Calculated properties

## cadmium cobalt chloride (CdCoCl₄) (C2/m), +2.4% biaxial strain in the (100) plane
rev-vdW-DF2 results
volume: 23.1 Å³ per atom

## Al₂AsBi (P3m1)
PBEsol results
volume: 27.2 Å³ per atom

## Hg₂Zn₃S₄Se (Imm2)
PBEsol results
volume: 22.2 Å³ per atom

## R8 Ge (R3̄), +0.8% biaxial strain in the (0001) plane
PBE results
volume: 21.8 Å³ per atom
measured: unstrained Ge (Fd-3m): volume = 22.63 Å³/atom (diffraction)

## SnGeSb2Te5 (Cm), +2% uniaxial strain along [001]
PBE results
volume: 33.8 Å³ per atom

## Gd₂O₂Se (P3̄m1), -3.6% uniaxial strain along [0001]
PBE results
volume: 18.0 Å³ per atom
measured: unstrained Gd2O2Se (P-3m1): volume = 17.81 Å³/atom (diffraction)

## CaGa4O7 (C2/c), +2% biaxial strain in the (001) plane
PET-OMAD-S+D3(BJ) (machine-learned potential) results
volume: 13.6 Å³ per atom
measured: unstrained CaGa4O7 (C2/c): volume = 13.36 Å³/atom (diffraction)

## Pt3PdSi4 (Pm), +2% uniaxial strain along [100]
SevenNet-0 (machine-learned potential) results
volume: 15.4 Å³ per atom

## ZnGeN₂ (R3m), -0.8% biaxial strain in the (0001) plane
PET-MAD-S 1.6 (machine-learned potential) results
volume: 11.4 Å³ per atom
measured: unstrained ZnGeN2 (Pna21): volume = 11.40 Å³/atom (diffraction)

## Al₇P₃As₂Sb₂ (R3m), -1.5% biaxial strain in the (0001) plane
r2SCAN results
volume: 23.0 Å³ per atom

## niobium oxide (Nb₂O₅) (Pmm2), +0.8% biaxial strain in the (010) plane
PBEsol results
volume: 12.4 Å³ per atom
measured: unstrained Nb2O5 (C2/c): volume = 11.91 Å³/atom (diffraction)

## titanium ruthenium carbide (TiRuC) (P6̄2m)
PET-MAD-S 1.6 (machine-learned potential) results
volume: 11.0 Å³ per atom

## spinel MnCr₂S₄
r2SCAN results
remark: not the ground state
volume: 18.5 Å³ per atom
measured: volume = 18.45 Å³/atom (diffraction)

## sodium tantalum niobium oxide (Na₂TaNbO₆) (Pmm2), at 3 GPa
r2SCAN results
volume: 12.2 Å³ per atom

## Mo₄S₇Se (P3m1), -0.5% biaxial strain in the (0001) plane
MACE-MPA-0+D3(BJ) (machine-learned potential) results
volume: 17.9 Å³ per atom

## MnFeGe2O6 (C2/c)
PBE+U results
volume: 12.2 Å³ per atom